Computed values

The (01-12) surface of Sr8Ca18HgO27 (R-3m) was studied in DFT (r2SCAN), where its γ_surf equals 0.68 J m⁻².
Sr5Nb5O17 (Immm) was studied in DFT (r2SCAN), where its E_f equals -3.19 eV/atom.
Within hybrid DFT (HSE06), Na4BaGe2Si10B2O30 (P-1) is found to have a calculated smallest valence-to-conduction band separation at the same k-point of 6.25 eV.
Within hybrid DFT (HSE06), NaSbBr4 (C2/c) is found to have a calculated smallest valence-to-conduction band separation at the same k-point of 3.41 eV and a calculated E_gap with SO coupling of 3.27 eV.
Sc6C3Se2 (C2/m) was studied in DFT (r2SCAN) (remark: the magnetic order is undecided), where its maximum on-site magnetic moment equals 0.04 μB, its μ_0M_s equals 0.06 T and its magnitude of the spin polarization at the Fermi level equals 19 %.
Interstitial O in NiSi64 (R-3m) was studied in DFT (r2SCAN) (remark: with the framework broken), where its O–host binding energy for a single guest atom equals 2.82 eV.
cubic spinel zinc indate was studied in derived from HSE06, and from the study of doping limits (r2SCAN, against HSE06's band edges), where its energy span from the hole-doping limit to the electron-doping limit equals 1.81 eV.
Within hybrid DFT (HSE06), Li3NbO4 (lithium orthoniobate) (I-43m) is found to have an average volume per atom of 9.2 Å^3/atom. In experiments on it, the volume is 9.30 Å³/atom (295 K, diffraction).
Within DFT (r2SCAN), Mn3Pd4 (I4/mmm) is found to have a net spin moment of 0.00 μ_B/atom.
Within DFT (LDA), Sc3Ag4Al4 (Immm) is found to have a bulk elastic modulus of 104 GPa.
Within DD-r2SCANH with spin-orbit coupling, In3GaO6 (Ia-3) is found to have a difference between the lowest direct and fundamental band gaps (E_dir − Eg) in DD-r2SCANH of 0.07 eV.
Within DFT (r2SCAN), Hf6CoGa2 (P-62m) (remark: the magnetic order is undecided) is found to have a maximum on-site magnetic moment of 0.08 μB, a μ_0M_s of 0.02 T and a magnitude of the spin polarization at the Fermi level of 12 %.